First-principles data

Ti5In4Al [#123]
functional: DFT-r2SCAN
compression modulus: 101 GPa

FeBeB [#63]
functional: DFT-r2SCAN
compression modulus: 187 GPa

LiMgAs [#216]
functional: DFT-r2SCAN
compression modulus: 47 GPa

Cd3Ga2Se6 [#146]
functional: DFT-r2SCAN
compression modulus: 36 GPa

hexagonal ZnTiO3
functional: DFT-r2SCAN
compression modulus: 194 GPa

Sc3Ni2Ir [#164]
functional: DFT-r2SCAN
compression modulus: 133 GPa

BiMgO3 [#146]
functional: DFT-r2SCAN
compression modulus: 123 GPa

Cu3Si [#194]
functional: DFT-r2SCAN
compression modulus: 165 GPa

Li5Ti3S8 [#166]
functional: DFT-r2SCAN
compression modulus: 61 GPa

V6AlGe [#200]
functional: DFT-r2SCAN
compression modulus: 184 GPa

delafossite CuFeO2
functional: r2SCAN+U+rVV10
compression modulus: 163 GPa
expt.: bulk modulus 148 GPa (powder, high-pressure X-ray diffraction)

B1 MgO
functional: DFT-r2SCAN
compression modulus: 167 GPa
expt.: bulk modulus 163 GPa (periclase)